Simulation summary

Zr₃S(110) slab [P4₂/n, #86] by DFT (r2SCAN) → surface energy σ 1.6 J m-2
Cs₂Ba(SeO₃)₂ [R3̄m, #166] by hybrid DFT (HSE06) → calculated band gap 5.6 eV
MnSb2O6 [P321] by r2SCAN+U → volume 12 Å³ per atom [lab value: volume 11.75 Å³/atom (diffraction)]
BaZnO₂ [P3₁21, #152] by AFQMC on cohesion (with the RPA's size correction) → AFQMC cohesive energy 4.47 eV/atom, ratio of the correlation contribution to the total cohesive energy 40 %
MoRhP(112) slab [Pnma, #62] by DFT (r2SCAN) → surface energy σ 2.1 J m-2
ZrSiO₄ [I4₁/amd, #141] by hybrid DFT (HSE06) → calculated smallest direct gap 6.77 eV, D_calc 4.66 g/cm3, formation energy ΔEcp relative to the most competing phases -20 meV per atom [lab value: density 4.7 g/cm³ (zircon, 298 K)]
CaNi2SiP [P4/nmm] by DFT (r2SCAN) → D_calc 5.02 g/cm3, formation energy ΔEcp relative to the most competing phases 12 meV per atom, crystal binding energy relative to isolated atoms 4.71 eV/atom, DOS at EF 0.53 per eV per atom
NaLuTi2O6 [Pmn21], (210) surface by DFT (r2SCAN) → surface energy σ 1.2 J m-2